cubic Hf6SbSn (No. 200) was studied in r2SCAN meta-GGA, where its E_form equals -0.27 eV/atom.
monoclinic Al4Cr2Mn3O12 (No. 12) was studied in r²SCAN+U, where its E_form equals -2.80 eV/atom.
monoclinic Mo3Nb2Ti2 (No. 12) was studied in r2SCAN meta-GGA, where its E_form equals -0.11 eV/atom.
Within r²SCAN+rVV10, monoclinic Na3NpPa2Te6 (No. 12) is found to have an E_form of -1.15 eV/atom.
tetragonal Cs3F5Zn (No. 140) was studied in r2SCAN meta-GGA, where its E_form equals -2.83 eV/atom.
Within r²SCAN+U+rVV10, triclinic Br8Li2MoRb (No. 2) is found to have an E_form of -1.09 eV/atom.
Within r²SCAN+rVV10, monoclinic AgCl3KRb (No. 11) is found to have an E_form of -1.71 eV/atom.
monoclinic BiLaO3 (No. 11) was studied in r2SCAN meta-GGA, where its E_form equals -2.46 eV/atom.
monoclinic As3Fe2Li3O12 (No. 14) was studied in r²SCAN+U, where its E_form equals -1.79 eV/atom.
Ga2Te2S (Cc) was studied in r²SCAN+rVV10, where its E_form equals -0.48 eV/atom.
Within r2SCAN meta-GGA, monoclinic Si2Sr3Zn (No. 14) is found to have an E_form of -0.41 eV/atom.
tetragonal Cr2Eu2F11Fr (No. 139) was studied in r²SCAN+U, where its E_form equals -3.46 eV/atom.
Within r2SCAN meta-GGA, tetragonal CuSc4Zr (No. 123) is found to have an E_form of -0.04 eV/atom.
tetragonal Ag3Sn (No. 139) was studied in r2SCAN meta-GGA, where its E_form equals 0.04 eV/atom. When Ag3Sn (Pmmn) is measured, the formation enthalpy is -18.76 kJ/mol (298.15 K, solid-state EMF at 327-427 K).
Y2Mg3UN6 (C2/m) was studied in r2SCAN meta-GGA, where its E_form equals -1.45 eV/atom.
hexagonal Al3Nb4 (No. 191) was studied in r2SCAN meta-GGA, where its E_form equals -0.34 eV/atom.